crystal	space group	method	remark	bulk modulus [GPa]	measured
Cs2HgCl4	Pnma	rev-vdW-DF2	-	12	-
palmierite-type Sr3(PO4)2	-	HSE06+D3	-	101	bulk modulus = 89.5 GPa (powder, room-temperature synchrotron XRD in multianvil press to 20 GPa)
wurtzite CdS	-	RPBE	-	47	bulk modulus = 62.7 GPa (greenockite, single crystal, 298 K, adiabatic)
NiSO4·H2O	C2/c	r2SCAN+U, Reuss's bound at 300 K	-	60	bulk modulus = 60 GPa (monoclinic kieserite type (alpha), high-pressure crystallography)
α-MoSi2	I4/mmm	r2SCANh	-	229	bulk modulus = 210 GPa
wolframite-type MgWO4	P2/c	r2SCAN+rVV10, under hydrostatic pressure	-	154	bulk modulus = 160 GPa (wolframite, powder, high-pressure x-ray diffraction)
Ti2GeC MAX phase	P63/mmc	PBEsol, Reuss's bound at 300 K, on the crystal relaxed again in that	-	161	bulk modulus = 211 GPa (298 K, compression)
Y-124 (Ba2YCu4O8)	-	LDA	-	138	bulk modulus = 106 GPa (Birch equation fit to low-pressure data, with B'=39, neutron diffraction under pressure)
ZnTe	F-43m	rVV10	-	44	bulk modulus = 51 GPa (zincblende)
Ni3Si	Pm-3m	vdW-DF2	-	168	-
orthorhombic BeSiN2	Pna21	vdW-DF-cx	-	223	-
Zr3Al	Pm-3m	rev-vdW-DF2	-	104	-
rhombohedral Bi	R-3m	HSE06+D3	-	46	bulk modulus = 31.5 GPa (300 K)
C14 TiCr2	P63/mmc	PET-OMAD, Reuss's bound at 300 K, on a structure that the potential relaxed and DFT didn't	-	182	bulk modulus = 159 GPa (C14)
post-perovskite CaPtO3	-	PET-MAD, Reuss's bound at 300 K, on a structure that the potential relaxed and DFT didn't	-	151	-
CoCO3	R-3c	revPBE+D3	D3 may have made this false	120	bulk modulus = 125 GPa (calcite structure, powder, 300 K, high-pressure energy-dispersive XRD)